Simulation summary

PbGe3S4, freestanding sheet / DFT (LDA) (remark: doubtful: the cell and its end members may not have kept one structure) / mixing energy relative to isostructural PbS and GeS sheets 28.83 meV atom⁻¹
Mg2ZnO3 [P-6m2, no. 187], Au-on-Mg substitution (site 3 of 3), 1 out of 16 / PBEsol+U / M_tot per cell 1 Bohr magnetons / max. atomic spin moment m_s 0.345 Bohr magnetons
Mg3Cd3S3Te2Se [P31m], (10-10) surface, 19.5 Å film / RPBE / theoretical minimum direct energy gap 1.757 eV
gallium(III) phosphide, thin (110)-oriented layer, ~10 Å thick, outermost P replaced by As / HSE06@PBE / electron affinity (EA) 4.00 eV
Ni6SiSe2 [I4mm], (100) surface, 7.1 Å film / DFT-PBEsol / near-Fermi-level density of states (DOS, window half-width ≈ 0.2 eV) 0.875 states/eV per atom
In2AlGaP4 [Cm, no. 8] / HSE06@PBE / theoretical electronic band gap 1.98 eV [experimental value: Al0.25Ga0.25In0.5P (alloy, F-43m): band gap 2.25 eV (disordered alloy, at direct-indirect crossover composition)]
gamma-gallium(II) selenide [R3m, no. 160], freestanding sheet, 1 ML / DFT-PBE / ionization energy 5.84 eV [experimental value: GaSe (P-6m2): ionisation energy 5.4 eV (ultraviolet photoemission in ultrahigh vacuum)]
WTiMo2Te8 [P3m1] / vdW-DF-C09 / near-Fermi-level density of states (DOS, window half-width ≈ 0.4 eV) 0.261 states/eV per atom
SrHfTe6 [Amm2, no. 38], freestanding sheet, 1 ML / PBE+D3(BJ) / near-Fermi-level density of states (DOS, window half-width ≈ 0.2 eV) 0.374 states/eV per atom
AuCuSn2, thin (10-10)-oriented layer, ~7 Å thick, outermost Sn replaced by In / DFT-PBEsol (remark: doubtful) / near-Fermi-level density of states (DOS, window half-width ≈ 0.2 eV) 0.419 states/eV per atom
zinc-blende aluminium nitride, (110) slab, thickness t = 6.2 Å / HSE06@PBE / theoretical electronic band gap 3.78 eV [experimental value: bulk AlN (zincblende, F-43m): band gap 5.34 eV]
lanthanum yttriate [P3m1, no. 156], (11-20) slab, thickness t = 3.8 Å / DFT-PBE / ionization energy 4.32 eV